Q: What does vdW-DF-cx give for InCuSn₂ (P4/mmm)?
A: The volume is 23 Å³/atom.

Task: estimate the AM05 result for BiPbAu (F4̄3m).
Answer: volume 28 Å³/atom

Q: What does BEEF-vdW give for Co₂RuW (P4/mmm)?
A: The volume is 13 Å³/atom.

Q: What does HSE06 hybrid DFT give for Ca2La2Zn (Cmcm)?
A: The volume is 35 Å³/atom.

Task: estimate the HSE06 hybrid DFT result for Mg₃Ca₃Ge₂O₂ (Fmm2).
Answer: volume 18 Å³/atom

Task: estimate the DFT (PBEsol) result for LaKPo₂ (P6₃/mmc).
Answer: volume 40 Å³/atom

Q: What does HISS+SOC give for CuPtW (P4/nmm) (+1% biaxial strain in the (110) plane)?
A: The volume is 14 Å³/atom.

Task: estimate the rev-vdW-DF2 result for BiSb₃STe₅ (Pm) (+2.4% uniaxial strain along [001]).
Answer: volume 33 Å³/atom

Q: What does rev-vdW-DF2 give for RuV₂TiN₄ (P3̄m1)?
A: The volume is 9 Å³/atom.

Q: What does PET-OMat-S (machine-learned potential) give for chalcopyrite InLiTe₂?
A: The volume is 34 Å³/atom.

Task: estimate the optB88-vdW result for PtPdBa₂H₈ (C2/m).
Answer: volume 14 Å³/atom

Q: What does DFT-LDA give for MoRuNb₂ (Pmmm)?
A: The volume is 15 Å³/atom.

Task: estimate the PET-MAD-S 1.6 (machine-learned potential) result for SnMgAu₂Sr (I4̄m2).
Answer: volume 24 Å³/atom

Q: What does HSE12s give for Na₂N₂Cl (C2/m)?
A: The volume is 17 Å³/atom.

Q: What does optB88-vdW give for Cu₇Ge (Fm3̄m)?
A: The volume is 12 Å³/atom.

Task: estimate the DFT (PBEsol) result for AlNaSbH (P6₃mc).
Answer: volume 22 Å³/atom

Task: estimate the r2SCAN+rVV10 result for YNiB2 (Amm2) (+2.25% uniaxial strain along [100]).
Answer: volume 14 Å³/atom

Task: estimate the PET-OMat-S (machine-learned potential) result for BiLaNa₂Te₂S₂ (P2/m).
Answer: volume 30 Å³/atom

Task: estimate the r2SCAN meta-GGA result for Pt₃PdNi₄ (I4/mmm).
Answer: volume 13 Å³/atom

Task: estimate the PET-OMat-S (machine-learned potential) result for ordered In₀.₈Al₀.₂Sb (I4̄).
Answer: volume 35 Å³/atom

Task: estimate the r2SCAN+rVV10 result for Mo₂WSe₂Te₄ (P6̄m2) (-4.5% biaxial strain in the (0001) plane).
Answer: volume 23 Å³/atom

Q: What does WC give for TaNO (C2/m) (-3% uniaxial strain along [001])?
A: The volume is 13 Å³/atom.
In experiments on unstrained TaNO (C2/m), the volume is 13.51 Å³/atom (diffraction).

Task: estimate the PET-OMAD-S (machine-learned potential) result for B₈P₅Sb₃ (Pm).
Answer: volume 14 Å³/atom

Q: What does HSE06+D3(BJ) give for P (P2/m) (+1% uniaxial strain along [010])?
A: The volume is 18 Å³/atom.
When unstrained P (Cmce) is measured, the volume is 19.03 Å³/atom (293 K, diffraction).

Q: What does BEEF-vdW give for LiCsGeF₆ (P312)?
A: The volume is 18 Å³/atom.

Task: estimate the r2SCAN+SOC result for CuAl6 (C2/m).
Answer: volume 15 Å³/atom

Task: estimate the PET-OMAD-S (machine-learned potential) result for WTiN (P2/m).
Answer: volume 12 Å³/atom

Task: estimate the HISS result for FeSi-type RuSi (P213) (+3% uniaxial strain along [001]).
Answer: volume 13 Å³/atom

Task: estimate the optB88-vdW result for Mo₂VTa₃ (P4/mmm).
Answer: volume 16 Å³/atom

Q: What does HSE06 hybrid DFT give for Zn₂BeTe₃ (P3m1)?
A: The volume is 27 Å³/atom.

Task: estimate the r2SCAN+SOC result for PtBa₃O₄ (I4/mmm) (-0.5% biaxial strain in the (001) plane).
Answer: volume 18 Å³/atom

Q: What does SOGGA give for Bi₂O₂ClBr (P4mm)?
A: The volume is 19 Å³/atom.